Computed values

orthorhombic C2N4Ti3Zr3 [Pmm2], substitutional Hf on the Zr site (next to 6 N), 16.7% Hf doping by HSE06 → electronic density of states near the Fermi level (within about 0.4 eV) 0.261 states/eV per atom
HfSeTe [Cm], sheet, 1 layer by r2SCAN+D3(BJ) → theoretical E_gap 0.20 eV
monoclinic Al3Ti8 [C2/m] by r2SCAN → length of lattice vector a 9.374 Å, unit cell dimension b 3.914 Å, unit cell dimension c 10.24 Å
orthorhombic AgSiY (100) [Pnma], 14.1 Å slab by r2SCAN → work function 2.21 eV
tetragonal AlNi7 (100) [I4/mmm], 5.2 Å slab by PBEsol → work function 4.96 eV
tetragonal TaW3 [P4/mmm], substitutional Sc on the Ta site, 1 of 8 replaced by PBEsol → electronic density of states near the Fermi level (within about 0.4 eV) 0.474 states/eV per atom
tetragonal CdCu2S4Si [I-42m] by HSE06 → length of lattice vector a 5.473 Å, unit cell dimension c 10.38 Å
monoclinic MgMn2Pd5 [C2/m] by r2SCAN → length of lattice vector a 5.758 Å, unit cell dimension b 5.760 Å, unit cell dimension c 7.800 Å
cubic Te [Pm-3m] by r2SCAN → V/N 32.4 Å^3/atom [lab value: Te (P3121): volume = 33.99 Å³/atom (diffraction)]
chalcopyrite As2CdGe, substitutional Ag on the Ge site, 1 of 8 replaced by r2SCAN → length of lattice vector a 5.960 Å, unit cell dimension c 11.44 Å, average bond length at the dopant site (4 nearest neighbors) 2.525 Å, volume change per atom 0.567 %
MgZr2Pt [P4mm], (110) surface, 7.0 Å film by r2SCAN → average nearest-neighbor distance ⟨d_NN⟩ 2.801 Å, slab thickness d between the centres of the outermost atoms 4.947 Å, shortest interatomic distance d_min 2.665 Å
UFe2Si2 [I4/mmm] by PBEsol → length of lattice vector a 3.903 Å, unit cell dimension c 9.152 Å, crystal density 9.666 g cm⁻³, average nearest-neighbor distance ⟨d_NN⟩ 2.393 Å, shortest interatomic distance d_min 2.239 Å [lab value: a = 3.951, c = 9.53 Å (ThCr2Si2 type)]
tetragonal GaPt4Zn3 (100) [I4/mmm], 10.0 Å slab by PBEsol → work function 4.86 eV
cubic AlCo [P213] by PBEsol → electronic density of states near the Fermi level (within about 0.4 eV) 0.951 states/eV per atom, G_H 92.29 GPa, E_VRH 236.3 GPa, elastic stiffness constant C11 316.9 GPa, elastic stiffness constant C12 110.0 GPa, elastic stiffness constant C44 85.53 GPa [lab value: AlCo (B2, Pm-3m): Young's modulus = 294 GPa]
Sc3Pd2In3 [P-62m], (10-10) surface, 6.4 Å film by PBEsol → surface energy γ 1.60 J/m2
hexagonal Co3Ni2Pd (11-20) [P-6m2], 3.8 Å slab by PBEsol → work function 4.70 eV
CdHgSe2 [Cm], (010) surface, 6.5 Å film by r2SCAN → theoretical direct band gap 1.358 eV
rhombohedral Ru [R-3m] by PBEsol → V/N 13.4 Å^3/atom [lab value: Ru (P63/mmc): volume = 13.55 Å³/atom (diffraction)]
tetragonal C4GaTi8 [I4/m] by PBEsol → elastic stiffness constant C33 341.9 GPa, elastic stiffness constant C44 104.7 GPa, ν (Hill average) 0.304
monoclinic AlCu3La3 [P21/m], neutral vacancy on the La sublattice (15-fold site), vs. pure elements, 28 atoms/cell by OFR2 (remark: doubtful: it includes the strain energy of another functional's geometry) → defect formation energy 2.24 eV
monoclinic Cs4O4Pt (010) [C2/m], 9.9 Å slab by r2SCAN → ionization potential 3.39 eV
2H-S2W, substitutional Zr on the W site, 1 of 8 replaced by r2SCAN+rVV10 → substitutional energy -0.67 eV
monoclinic Ag8Al3 [C2/m], neutral vacancy on the Al sublattice (next to 12 Ag), 33-atom simulation cell, Al-rich chemical potentials by r2SCAN+SOC (remark: doubtful: it includes the strain energy of another functional's geometry) → defect formation energy 0.83 eV
rhombohedral H6Na4Ru [R-3c], substitutional Ir on the Ru site, 1 of 4 replaced by r2SCAN (remark: doubtful) → total magnetic moment per cell 0.407 μB, max. atomic spin moment m_s 0.039 μB
tetragonal Ag2BeI4 [I-42m] by LDA → electron effective mass 0.23 m_0
tetragonal Ca2Ga3SiZn4 [P-4m2], neutral vacancy on the Zn sublattice (site 3 of 3), vs. pure elements, 30 atoms/cell by r2SCAN+D4 → defect formation energy 0.40 eV
monoclinic AlBaO6Ti2 [Cm], neutral H in an interstitial position, vs. pure elements, 30 atoms/cell by r2SCAN → defect formation energy 1.11 eV
hexagonal Br3RbV (10-10) [P63/mmc], 6.3 Å slab by r2SCAN → average nearest-neighbor distance ⟨d_NN⟩ 2.807 Å, slab thickness d between the centres of the outermost atoms 4.166 Å, shortest interatomic distance d_min 2.634 Å
LaCoPdP2 [P4/nmm], (110) surface, 4.1 Å film by HSE12 (remark: doubtful) → theoretical direct band gap 0.654 eV
Mo3S10Ta2, neutral vacancy on the S sublattice (site 1 of 5) in a sheet, vs. pure elements, 30 atoms/cell by r2SCAN → defect formation energy 2.92 eV
monoclinic Cu2Rb2S4Zr (010) [C2/m], 7.6 Å slab by PBEsol → ionization potential 4.11 eV
Ca2PdAu, (010) film, about 9 Å thick (on the ordered crystal's own axes) by PBEsol → work function 3.12 eV